Pd (Fm-3m): theory against experiment

C12: calculated: CHGNet 0.3.0 (machine-learned potential) 150.3 GPa; PBE+rVV10L 163 GPa; PBEsol 185.2 GPa; r2SCAN 171 GPa; rVV10 147.4 GPa; TPSS 173.6 GPa; PET-OMAD-S (machine-learned potential) 198.9 GPa; vdW-DF-cx 180.2 GPa; LDA 206.5 GPa; rSCAN 173.8 GPa; vdW-DF 120.6 GPa; PW91 154.3 GPa; PBE 153 GPa; optB88-vdW 155 GPa | experiment: 176 GPa (cubic, single crystal); 176.1 GPa (0 K, low-temperature limit)
Lattice thermal conductivity at 300 K: calculated: r2SCAN 14 W/(m K) | experiment: 70.3 W/(m K) (thermal conductivity, fcc, room temperature or 0-100 C mean)
C11: calculated: MACE-MPA-0 (machine-learned potential) 170.7 GPa; r2SCAN 215.1 GPa; SevenNet-0 (machine-learned potential) 192.3 GPa; PBE 200.9 GPa; vdW-DF 147.6 GPa; AM05 247.8 GPa; PBE+rVV10L 217 GPa; BLYP 153 GPa; LDA 271.9 GPa; rSCAN 218 GPa; PET-MAD-S 1.6 (machine-learned potential) 199.1 GPa; rev-vdW-DF2 215 GPa; PBEsol 245.7 GPa; r²SCAN+D3 251 GPa | experiment: 222.13 GPa (single crystal, 293 K, ultrasonic); 227 GPa (cubic, single crystal, 298 K, adiabatic); 226.1 GPa (single crystal, 300 K)